DFT results

When Ag2F (P-3m1) is calculated with LDA, the V/N is 13.7 A^3/atom. In the lab, it shows a volume of 14.56 Å³/atom (diffraction).

We ran PBEsol on K2CdZnP2 (P-6m2) and found that its V/N is 25.6 A^3/atom.

We ran PBEsol on CuPt-type In0.5Ga0.5As and found that its V/N is 26.0 A^3/atom.

When HgZnSSe (R3m) (ε_[0001] = +2%, uniaxial) is calculated with Stillinger-Weber (force field), the V/N is 24.2 A^3/atom.

When LuTiSi (P4/nmm) is calculated with r2SCAN, the V/N is 19.4 A^3/atom.

When BaAl4 (I4/mmm) ((100) biaxial strain, ε = -1.5%) is calculated with PET-MAD-S 1.6 (machine-learned potential), the V/N is 23.1 A^3/atom.

We ran Stillinger-Weber (force field) on Cd6S3Se2Te (Cm) (ε_[100] = +0.5%, uniaxial) and found that its V/N is 27.2 A^3/atom.

When WNb3S7Se (P3m1) is calculated with GFN1-xTB (tight binding), the V/N is 16.6 A^3/atom.

We ran PET-OMat-S (machine-learned potential) on Na4HgAs2 (R-3m) and found that its V/N is 29.0 A^3/atom.

We ran PBE on ordered TiGe0.25Si1.75 (C2) and found that its V/N is 14.4 A^3/atom.

We ran LDA on ordered Sn0.25Ge0.625Si0.125 (R3m) and found that its V/N is 24.2 A^3/atom.

We ran SCAN on Bi3AsSe3 (R3m) and found that its V/N is 32.6 A^3/atom.